Task: estimate the LDA result for MnGe (space group P6/mmm).
Answer: cell volume per atom 14 Å³ per atom

Task: estimate the GFN1-xTB (tight binding) result for B7AlN8 (space group P3m1, No. 156).
Answer: cell volume per atom 7 Å³ per atom

Task: estimate the PBEsol result for CsRbLi4BiSb (space group Pmm2) (at 8 GPa).
Answer: cell volume per atom 23 Å³ per atom

Task: estimate the SCAN+rVV10 result for YAuSe2 (space group R-3m, No. 166).
Answer: cell volume per atom 30 Å³ per atom

Task: estimate the LDA result for Ru2Al3 (space group I4/mmm, No. 139).
Answer: cell volume per atom 13 Å³ per atom

Q: What does HSE06 give for ScZrV2Bi2 (space group I4mm, No. 107)?
A: The cell volume per atom is 20 Å³ per atom.

Task: estimate the r2SCAN+rVV10 result for AlB2-type TiB2 (space group P6/mmm, No. 191) (under uniaxial strain of -2.25% in the [11-20] direction).
Answer: cell volume per atom 8 Å³ per atom
Experiment gives unstrained TiB2 (P6/mmm) a volume of 8.59 Å³/atom (diffraction).

Task: estimate the SevenNet-l3i5 (machine-learned potential) result for Sc2AlN3 (space group Immm) (+3.6% uniaxial strain along [010]).
Answer: cell volume per atom 11 Å³ per atom